First-principles data

Compound, Space group, Case, Functional, Result, measured
Sn₂PbLi₂, "I4/mmm, No. 139", -, r²SCAN+rVV10, net magnetic moment μ 0.00 μB per atom, -
VK₃O₄, "I4̄3m, No. 217", -, r²SCAN+rVV10, volumetric mass density 2.83 g/cm³; energy relative to competing phases 67 meV per atom; cohesion energy 4.72 eV atom⁻¹, -
rocksaline MoMgN₂, -, -, HSE06, calculated direct band gap 2.38 eV, -
SbBr₃, "Pnma, No. 62", element: Sb, r²SCAN+D4 with spin-orbit coupling, electric field gradient V_zz at the Sb site -21.36 10²¹ V/m²; asymmetry parameter of the electric field gradient at the antimony site 0.18; antimony-121 quadrupolar coupling constant C_Q 280.5 MHz; highest zero-field quadrupole resonance frequency of antimony-121 83.6 MHz, -
rock-salt ZrH, Fm-3m, -, r²SCAN, V/N 12.1 Å^3/atom, ZrH (P42/mmc): volume = 13.01 Å³/atom (diffraction)
MgMoO4, I41/amd, -, r²SCAN, ΔH_f -2.40 eV atom⁻¹, MgMoO4 (C2/m): formation enthalpy = -329.9 kcal/mol (298 K)
AlZnCa, "Pnma, No. 62", -, r²SCAN, spectral width of the hyperbolic region 0.00 eV; chroma 4; L* value 84; CIELAB red–green component -2; b* 4; smallest eigenvalue of the plasma frequency tensor 3.21 eV, -
Ga₂AcLaO₆, "Imm2, No. 44", -, r²SCAN, V/N 12.1 Å^3/atom, -
LaB2C2, P4/mbm, -, "a learned potential, Reuss's bound at 300 K, on a structure that the potential relaxed and DFT didn't", MLIP-predicted bulk modulus (Reuss average) at 300 K 154.5 GPa, -
PbSr₂O₃, "C2, No. 5", -, r²SCAN, ΔH_f -2.37 eV atom⁻¹, -
La(CO₃)(OH), "P2₁2₁2₁, No. 19", -, r²SCAN+rVV10, net magnetic moment μ 0.00 μB per atom, -
Ga₂BaSe₄, "Cccm, No. 66", -, HSE06, calculated direct band gap 2.92 eV, -